DFT results

crystal, space group, system, functional, remark, result, expt.
δ2-molybdenum mononitride, -, "uniaxial ε_[0001] = +2.4%, ε_⊥ = 0", DFT-PBE, -, mean nearest-neighbour (NN) spacing 2.198 Å; shortest Mo–neighbor distance in the first coordination shell 2.198 Å; longest Mo–neighbour distance in the first coordination sphere 2.198 Å, -
rock-salt YN, Fm-3m, -, DFT (r2SCAN), -, computed energy gap 0.6 eV, band gap 1.5 eV
WHfTe4, -, "freestanding sheet, with the lattice vectors of WMoTe4", DFT (r2SCAN), -, work function φ 4.9 eV, -
K2CuBiBr6, "Fm-3m, no. 225", at a pressure of 2 GPa, DFT-PBE, without LO-TO splitting, top zone-centre optical mode 193 cm^-1, -
zinc-blende aluminium antimonide, -, "uniaxial ε_[110] = +1.6%, ε_⊥ = 0", PBE0, -, computed direct band gap 2.593 eV, "unstrained AlSb (zincblende, F-43m): smallest direct gap 2.3 eV (0 K, at zone centre)"
defect chalcopyrite zinc indium selenide, -, "(001) biaxial strain, ε = -2%", DFT-PBEsol, -, energy difference ΔE with respect to the unstrained lattice 3.636 meV/atom; average in-plane stress (σ_xx + σ_yy)/2 (tensile > 0) -1.144 GPa, -
SiGe5N8, Pm, -0.8% biaxial strain in the (001) plane, DFT (r2SCAN), -, computed energy gap 3.1 eV, -
Ta2O5, Cmmm, -, DFT (r2SCAN), -, computed direct band gap 3.247 eV, "Ta2O5 (Amm2): band gap 4.0 eV (powder, diffuse reflectance)"
KMo3S3, P63/m, -1.5% biaxial strain in the (0001) plane, PET-OMAD-S+D3(BJ) (machine-learned potential), -, energy difference ΔE with respect to the unstrained lattice 2.114 meV/atom; average in-plane stress (σ_xx + σ_yy)/2 (tensile > 0) -1.258 GPa, -
ordered WS0.5Se1.5, "P3m1, no. 156", uniaxial strain ∥ [1-100]: -0.5%, GFN1-xTB (tight binding), -, volume 18 Å3/atom, -
Hg2GeSe4, "I-4, no. 82", "+1.5% (100) biaxial strain, out-of-plane dimension fixed", HSE06@PBE, -, computed energy gap 1.1 eV, "unstrained Hg2GeSe4 (I-4): optical gap 1.17 eV (at an unstated temperature, by diffuse reflectance)"
CoPdB, Fmmm, -, WC, -, computed energy gap 0.0 eV, -